DFT results

Formula; Space group; System; experimental value; Theory; Remark; Calculated band gap [eV]
Cr2Ti3Hf2N7; R3m; -; -; LDA; -; 0.00
TiHgS2; R-3m; cell parameters taken from ZrHgS2; -; r²SCAN; -; 0.15
Co2PtNiSi4; Amm2; -; -; PBEsol; -; 0.00
Y3Pt2Au3; P-62m; -; -; TPSS; -; 0.00
Zr2MnRh; P4/mmm; P4/mmm-type order, 67% pairs of dissimilar atoms; -; r²SCAN; -; 0.00
Na3SbO4; P-43n; -; -; LDA; -; 2.32
scheelite-type ZrSiO4; -; at 8 gigapascals; ZrSiO4 (phase not stated) at ambient pressure: band gap = 6.5 eV (approximate); DD-r2SCANH; -; 7.04
BaCa2NP; P4/mmm; at 3 GPa; -; r²SCAN; -; 0.00
MgB2Te4; I4/m; -; -; HSE06; -; 0.54
AgCuS; Cmcm; -; AgCuS (room-temperature orthorhombic (beta), Cmc21): band gap = 1.25 eV (powder, 300 K, diffuse reflectance); HSE06; -; 0.73
BiSbO2Se; Cmmm; under biaxial strain of -2.25% in the (001) plane; -; optB86b-vdW; -; 0.00
C6H8N3S5Re; P-1; -; -; HSE06+D3(BJ); -; 2.24
LiGe2As3; Imm2; -; -; r2SCAN+SOC; -; 0.00
Ti4NbW3Cu4; Fmm2; -; -; HSE12s; -; 0.00
C6F8O4; P-1; +1.5% strain applied along the [100] axis; -; B3PW91; -; 4.80
Ga5Al3Se5S3; P3m1; -; -; rSCAN; -; 1.51
ordered Hf0.5Ti0.5Se2; P-1; -; -; HSEsol; doubtful: the cells may differ in a second way, such as a distortion that only some of them made, so their differences needn't come from the stated change; 0.40
Ca4AsSe2Cl; I4/mmm; -; -; SCAN+rVV10; -; 1.76
PbSn2Zn2Te5; I4mm; -; -; r²SCAN; -; 0.00
Pb2Cr3As2O2; I-4m2; under biaxial strain of -1% in the (001) plane; -; HSE06; doubtful; 0.00
ordered PbSe0.5Te0.5; P4/mmm; -; PbSe0.5Te0.5 (alloy, Fm-3m): band gap = 0.3 eV (300 K, optical gap); HSE06; -; 0.58
Mg4RhNi2Ag; R-3m; -; -; HSE06; -; 0.00
Cd3GeS3Te; Amm2; under biaxial strain of -1.5% in the (001) plane; -; DD-r2SCANH; -; 1.67
CuCrO4; Cmcm; +0.8% uniaxial strain along [100]; -; PBEsol; doubtful: this method may have relaxed the cell to another structure than the given one; 0.00